CsZnBiBr6 (P312) / r²SCAN / ε(0) 10.8
Al1 Ru1 (No. 131) / LDA / theoretical bandgap energy 0.00 eV; vs experiment: Al1 Ru1 (Pm-3m): band gap 0 eV (metallic, no gap)
PdCu2 (C2/m), at 8 GPa / optPBE-vdW / volume 12.7 Å³ per atom
Be4 O3 Se1 (No. 215) / PET-OMat-S (machine-learned potential) / S-wave velocity of the polycrystalline material 4.551 km s⁻¹ / Debye characteristic temperature from elastic data 715.7 K
InBN2 (P-4m2), +1.5% uniaxial strain along [001] / GGA-PBEsol / E(ε) − E(0) 2.213 meV atom⁻¹ / uniaxial stress (tension positive) 5.028 GPa
YV2Ge2 (I4/mmm) / LDA / mean density of states in a window of roughly ±0.2 eV centred on EF 0.384 states/eV per atom
In2PAs (P3m1), -1.2% biaxial strain in the (0001) plane / HSE / theoretical bandgap energy 0.63 eV
Ge1 Pt4 (No. 65) / HSE / theoretical bandgap energy 0.00 eV
cubic KTaO3 / r²SCAN / lattice parameter a 3.990 Å / D_calc 7.006 g cm⁻³ / ⟨dNN⟩ 2.160 Å; vs experiment: a = 3.989 Å (perovskite), density 7.022 g/cm³ (cubic perovskite, calculated from crystal structure)
Ba1 Ga2 In2 (No. 139), at 2 GPa / PET-OMat-S (machine-learned potential) / volume 25.7 Å³ per atom
Pb1 S1 Se1 Sn1 (No. 160), +1.6% strain applied along the [1-100] axis / vdW-DF2 (remark: doubtful: the cells may differ in a second way, such as a distortion that only some of them made, so their differences needn't come from the stated change; without LO-TO splitting) / highest phonon wavenumber at q = 0 (without LO–TO splitting) 214 cm-1
La2 O3 (No. 148) / r²SCAN / D_calc 5.730 g cm⁻³ / ⟨dNN⟩ 2.385 Å / lattice parameter a 6.272 Å / lattice parameter c 16.63 Å / minimum nearest-neighbour distance for La 2.370 Å; vs experiment: La2 O3 (P-3m1): density 6500 kg/m³
ordered AlAs0.75Sb0.25 (No. 25) / HSE / theoretical bandgap energy 1.46 eV
Ag1 Ba2 Cd3 (No. 166), at the lattice parameters of Ba2Mg3Ag / HSE03+SOC / mean density of states in a window of roughly ±0.2 eV centred on EF 0.805 states/eV per atom
VPt3 (Pm-3m), +1.5% uniaxial strain along [001] / CHGNet 0.3.0 (machine-learned potential) / softest optical mode frequency at q = 0 (negative if unstable) 51.90 cm-1
Sc2ZrAlN (P4/mmm) / MS2 / ΔHf -1.07 eV/atom
Mg2AsN3 (Cmc21) / AFQMC / cohesive energy Ec 4.145 eV/atom
Al3 N6 Sc2 Y1 (No. 156) / r²SCAN / lattice parameter a 3.080 Å / lattice parameter c 15.13 Å / D_calc 4.595 g cm⁻³ / ⟨dNN⟩ 2.161 Å
B1 Cl3 (No. 176), at 3 GPa / r2SCAN+D3(BJ)-ATM / volume 20.9 Å³ per atom; vs experiment: B1 Cl3 (P63/m) at ambient pressure: volume 26.21 Å³/atom (diffraction)
As1 P2 Ta3 (No. 43) / LDA (remark: doubtful: it includes the strain energy of another functional's geometry) / ΔHf -0.86 eV/atom
Ba1 P2 S8 Ti1 (No. 147), +1.5% (0001) biaxial strain / r²SCAN / volume 22.6 Å³ per atom
BaScCuS3 (Cmcm) / r²SCAN / lattice parameter a 3.894 Å / unit-cell edge length b 13.45 Å / lattice parameter c 9.805 Å / D_calc 4.425 g cm⁻³ / ⟨dNN⟩ 2.489 Å
Ca1 H6 Ru1 Sr1 (No. 216) / LDA / mean clamped-ion dielectric constant 4.804 / long-wavelength refractive index n∞ averaged over polarisation directions 2.192 / extraordinary minus ordinary refractive index 0.000
Cu2 Ga2 Sc1 Y1 (No. 164), at 6 GPa / vdW-DF-cx / mean density of states in a window of roughly ±0.2 eV centred on EF 0.514 states/eV per atom